Computed values

At the r2SCAN0 level, beta-RuP4 (P-1) shows a calculated VBM–CBM gap of 2.8 eV. In the lab, it shows a band gap of 0.64 eV (h, triclinic, powder, 400 to 550 K, thermal gap, twice the resistivity activation energy, resistivity vs temperature).
According to HSE06+D3, CsCeCdSe3 (Cmcm) has a spin contribution to the Ce magnetic moment of 0.99 μ_B.
At the PBEsol level, rutile MnF2 shows a cell volume per atom of 13 Å³/atom. In experiments on it, the volume is 13.10 Å³/atom (diffraction).
At the PBEsol level, MgO shows a lattice parameter a of 4.217 angstrom. Experimentally, it has a = 4.212 Å (NaCl type, 298 K, fine powder, X-ray diffraction).